Calculated properties

Formula	Space group	Theory	B_0 [GPa]	experiment
MgBe2Te3	Cmc21	DFT-r2SCAN	51	-
Sc6As5S	No. 12	DFT-r2SCAN	94	-
triclinic W2La2O9	-	DFT-r2SCAN	103	-
Nb3KO8	No. 14	DFT-r2SCAN	80	-
GaZr3C	No. 221	DFT-r2SCAN	143	-
ScYS2	No. 166	DFT-PBEsol	106	-
V4Sr4O11	No. 65	DFT-r2SCAN	154	-
Ni3N	No. 182	DFT-r2SCAN	222	-
CrP2Se6	No. 146	DFT-r2SCAN	16	-
Fe20Mn3B6	No. 225	DFT-r2SCAN	165	-
AlCo3Sc3	No. 63	DFT-r2SCAN	105	-
Bi3Te2Se2	No. 12	r²SCAN+rVV10	34	-
Cr2ScTlO8	No. 164	r²SCAN+U	40	-
Bi4Pt4Ba3	No. 71	r²SCAN+rVV10	69	-
Ti3GaC	Cmcm	DFT-r2SCAN	157	-
LuNi4As2	P42/mnm	DFT-r2SCAN	166	-
CdCuAgSiSe4	No. 7	DFT-r2SCAN	59	-
spinel In2CdS4	-	r²SCAN+rVV10	77	bulk modulus 78 GPa (powder, high-pressure X-ray diffraction)
SnTiRh2	No. 139	DFT-r2SCAN	203	-
Ba3Fe3TaSi2O14	P321	DFT-r2SCAN	93	-
W3Ni2MgO12	No. 13	r²SCAN+U	166	-
SnGa2Te	No. 122	r²SCAN+rVV10	47	-
YOHS	No. 11	DFT-r2SCAN	74	-
AlNi2Ca	No. 225	DFT-r2SCAN	98	-
Cs4KLiGa2F12	R-3m	DFT-r2SCAN	36	-
Cr2TiPo4	No. 12	DFT-r2SCAN	47	-
BiHgNa3	No. 11	r²SCAN+rVV10	21	-
CoLa2Sr	No. 160	DFT-r2SCAN	22	-
cubic SrTiO3	Pm-3m	r²SCAN+U	189	bulk modulus 178.7 GPa (perovskite, isothermal)
Sr3Se2S	Cc	r²SCAN+rVV10	32	-
Ta2ZrC3	No. 164	DFT-r2SCAN	301	-
Mn2Na3Cl8	No. 2	r²SCAN+U+rVV10	25	-